First-principles data

Within evGW0@r2SCAN, SnBa$_{2}$O$_{2}$S$_{2}$ in P2$_{1}$/m, no. 11 is found to have a computed direct band gap of 4.261 eV.

Within MACE-MPA-0 (machine-learned potential), Cu2TiO4 in Fd-3m (remark: without LO-TO splitting) is found to have a highest optical phonon frequency at Γ of 661 cm⁻¹.

Within AM05, Ni$_{3}$Pt$_{3}$Ge$_{4}$ in Cm, no. 8 is found to have a density of states within about 0.2 eV of the Fermi energy of 0.436 states/eV per atom.

SrCoZnGa2 in P4/mmm was studied in DFT-r2SCAN, where its density of states within about 0.2 eV of the Fermi energy equals 0.711 states/eV per atom.

Bi$_{2}$Fe in I4/mcm, no. 140 (spins parallel) was studied in OFR2, where its net magnetic moment μ equals 0.79 Bohr magnetons per atom.

Co$_{4}$Nb$_{3}$TaP$_{4}$ in Pm, no. 6 (at 9 GPa) was studied in DFT (LDA), where its density of states within about 0.4 eV of the Fermi energy equals 0.684 states/eV per atom.

Within WC, SnCdK$_{2}$ in Cmcm, no. 63 is found to have a computed band-gap energy of 0.00 eV.

ZnMgRu$_{2}$Cr in Pmmn, no. 59 (+2.25% biaxial strain in the (100) plane) was studied in SevenNet-0 (machine-learned potential), where its strain energy equals 8.509 meV per atom and its mean in-plane stress (negative in compression) equals 3.773 GPa.

Within TPSS, Bi$_{2}$Zn in P-3m1, no. 164 (+3.6% shear strain between [1-100] and [0001]) (remark: doubtful: the cells may differ in a second way, such as a distortion that only some of them made, so their differences needn't come from the stated change) is found to have a density of states within about 0.2 eV of the Fermi energy of 0.411 states/eV per atom.

InCuIrTi in F-43m, no. 216 was studied in optPBE-vdW, where its E$_{form}$ equals -0.33 eV per atom.

Within LDA+SOC, AuAgCs$_{2}$Se$_{2}$ in P-6m2, no. 187 (remark: doubtful: so small a gap may close between the k-points) is found to have a computed band-gap energy of 0.04 eV.

Within MACE-MPA-0 (machine-learned potential), Ga$_{2}$V in P6$_{2}$22, no. 180 is found to have a mean atomic volume of 15.0 A^3/atom.

Within DD-r2SCANH, Rb2CdTiO4 in I-4 (on the lattice of K2CdTiO4) is found to have a computed direct band gap of 6.625 eV.

Within DFT-PBEsol, BiCoO in R-3m, no. 166 is found to have an E$_{form}$ of -0.35 eV per atom.

Within DFT-r2SCAN, Ni$_{3}$PdTi$_{2}$ZrP$_{4}$ in Pm, no. 6 is found to have a smallest first-neighbour distance of zirconium of 2.603 Å and a maximum first-shell Zr–neighbour separation r$_{max}$ of 2.928 Å.

Within HSE06+D3(BJ), C$_{14}$H$_{8}$Se$_{2}$ in P2$_{1}$/c, no. 14 is found to have a computed band-gap energy of 3.13 eV.

Ag$_{2}$FeSc$_{6}$ in Amm2, no. 38 was studied in DFT-PBEsol, where its E$_{form}$ equals -0.15 eV per atom.

Within PBEsol+SOC, MoFePb$_{2}$O$_{6}$ in I4/m, no. 87 is found to have a net magnetic moment μ of 0.40 Bohr magnetons per atom.

Within r2SCAN+D3(BJ), orthorhombic SnTi$_{3}$ (-4.5% biaxial strain in the (001) plane) is found to have a density of states within about 0.2 eV of the Fermi energy of 0.802 states/eV per atom, a strain energy of 66.31 meV per atom and a mean in-plane stress (negative in compression) of -14.81 GPa.

PdPt$_{3}$Se$_{8}$ in R-3m, no. 166 was studied in HSE06+D3(BJ), where its density of states within about 0.4 eV of the Fermi energy equals 0.065 states/eV per atom.

CH$_{6}$N$_{4}$O$_{4}$ in P2$_{1}$/c, no. 14 (at 4 GPa) was studied in r2SCAN+D3(BJ) (remark: doubtful), where its conduction-band effective mass equals 3.91 m₀.

C$_{10}$H$_{16}$N$_{4}$O$_{4}$ in P2$_{1}$/c, no. 14 (at 3 GPa) was studied in optPBE-vdW, where its mean atomic volume equals 8.4 A^3/atom. Measurements on C10H16N4O4 (P21/c) at ambient pressure find a volume of 8.65 Å³/atom (100 K, diffraction).

AuTi$_{4}$AsO$_{2}$ in P-6m2, no. 187 was studied in vdW-DF-cx (remark: doubtful: it includes the strain energy of another functional's geometry), where its E$_{form}$ equals -1.63 eV per atom.

TiPt2Al in P4/mmm was studied in rev-vdW-DF2, where its lowest zone-center optical phonon frequency (negative if imaginary) equals 77.81 cm⁻¹.